Compound; Space group; System; Functional; Remark; Result; observed
rhombohedral Mg2AsI; R3m; (11-20) face, film thickness 4.4 Å; HSE06@PBE; -; calculated smallest direct gap 2.864 eV; -
Fe3Ga; -; (111) surface slab, ~8 Å thick; RPBE; -; net moment 1.81 μB per atom; -
hessite (Ag2Te); -; (010) face, film thickness 4.5 Å; vdW-DF-cx; doubtful: it includes the strain energy of another functional's geometry; surface energy 0.53 J/m²; -
orthorhombic SiGe; Pmma; neutral antisite Ge on the Si sublattice, Si-rich limit, 32-atom supercell under -1.2% (100) biaxial strain ({110} of the parent cubic lattice); RPBE; doubtful: it includes the strain energy of another functional's geometry; defect formation energy 0.02 eV; -
Al2Ir; P4/mmm; neutral H interstitial, 24-atom cell, Ir-rich; DFT-r2SCAN; doubtful: it includes the strain energy of another functional's geometry; defect formation energy -0.74 eV; -
trigonal Zr3C2N; P-31m; substitutional S impurity at the C site (site 1 of 3), 1 out of 12; PBE+rVV10L; -; density of states within about 0.4 eV of the Fermi level 0.344 states/eV per atom; -
rhombohedral Li; R-3m; neutral Li interstitial, 36-atom supercell at +2% equibiaxial strain parallel to (111), pure elements as reservoirs; PET-OMAD-S (machine-learned potential); -; defect formation energy 0.69 eV; -
cubic Ni2MnIn; Fm-3m; -; DFT-PBE; -; volume 13.9 Å³ per atom; volume 13.96 Å³/atom (diffraction)
monoclinic HfSn2S4Se2; Cm; -; PET-OMAD-S+D3(BJ) (machine-learned potential); -; volume 21.8 Å³ per atom; -
monoclinic In2AlN3; Cm; -; DFT-PBE; -; volume 14.0 Å³ per atom; -
rhombohedral ScZnInO4; R3m; -; MACE-MPA-0 (machine-learned potential); -; bulk modulus 135 GPa; -
monoclinic ZnSnAsP; Cc; (010) face, film thickness 12.2 Å; DFT-r2SCAN; -; "mean distance to the nearest neighbour 2.421 Å; distance between the film's outermost nuclei 10.64 Å; shortest distance between two atoms 2.322 Å"; -
β-MnO2; P42/mnm; (100) surface, 8.9 Å film; PW91; not the ground state; surface energy 1.02 J/m²; -
rhombohedral Y2InGaO6; R3; -; DFT-PBEsol; -; "mean electronic relative permittivity 4.489; long-wavelength refractive index (mean over directions) 2.119; birefringence (extraordinary less ordinary index) -0.072"; -
GaAlN2; P3m1; -; DFT-PBE; -; volume 11.3 Å³ per atom; -
rock-salt HfC; Fm-3m; Zr substituting for Hf, 1 in 16; MACE-MPA-0 (machine-learned potential); -; substitution energy 0.35 eV; -
monoclinic Sn2GeSSe5; Cm; atomically thin sheet, 1L nanosheet; r²SCAN+D3(BJ); doubtful; ionization potential 6.29 eV; -
IrO2; P42/mnm; -; r²SCAN+D3(BJ); -; density of states within about 0.2 eV of the Fermi level 0.468 states/eV per atom; -
rhombohedral GeSb2SeTe3; R3m; neutral vacant Ge site, 28-atom simulation cell; rev-vdW-DF2; -; "net spin moment of the cell 0.012 μB; largest spin moment on one atom 0.001 μB"; -
monoclinic MgZnO2; C2/m; (010) face, film thickness 6.1 Å; DFT (LDA); -; calculated smallest direct gap 0.876 eV; MgZnO2 (alloy, P63mc): band gap 4.5 eV (film)
sulvanite Cu3NbS4; P-43m; Ta substituting for Nb, 1 in 4; DFT-PBEsol; -; "lattice constant a 5.425 Å; mean distance from the doped site to its 4 nearest neighbours 2.304 Å; change in volume per atom 0.181 %"; -
trigonal CaCd2P2; P-3m1; (11-20) face, film thickness 4.3 Å; PBE+D3(BJ); -; electron affinity 3.55 eV; -
orthorhombic GeSiO4; Cmmm; (010) face, film thickness 9.2 Å; DFT-PBEsol; -; "mean distance to the nearest neighbour 1.800 Å; distance between the film's outermost nuclei 8.426 Å; shortest distance between two atoms 1.703 Å"; -
Lu2IrAgBi2; R3m; Ru substituting for Ir, 1 in 4; SevenNet-0 (machine-learned potential); -; substitution energy 0.67 eV; -
Ga2AlPAs2; P3m1; (11-20) surface, 10.0 Å film; DFT-PBE; -; "mean distance to the nearest neighbour 2.414 Å; distance between the film's outermost nuclei 8.594 Å; shortest distance between two atoms 2.335 Å"; -
Sc2InAlN4; C2/m; (010) surface, 6.4 Å film; DFT-PBE; -; calculated smallest direct gap 0.493 eV; -
rhombohedral Au2In3Sn; R3m; -; DFT-PBEsol; -; "lattice constant a 4.625 Å; lattice constant c 22.78 Å"; -
Ga2Al2N2AsP; P2; -; PBE+D3(BJ); doubtful; density of states within about 0.4 eV of the Fermi level 0.082 states/eV per atom; -
AuCrS2; R-3m; -; DFT-r2SCAN; -; largest spin moment on one atom 3.029 μB; -
rhombohedral ScAlO3; R32; substitutional Zn impurity at the Al site, 1 out of 8; DFT-PBE; doubtful: it includes the strain energy of another functional's geometry; substitution energy 5.61 eV; -
BaSbCl; Cc; (010) surface, 5.3 Å film; DFT-PBE; doubtful: the cells may differ in a second way, such as a distortion that only some of them made, so their differences needn't come from the stated change; ionization potential 4.04 eV; -
monoclinic GeSi11; C2; neutral vacant Si site (site 1 of 6), 36-atom simulation cell; DFT-PBE; -; "mean outward shift of the defect site's first shell of neighbours -0.204 Å; largest shift of a host atom 0.387 Å"; -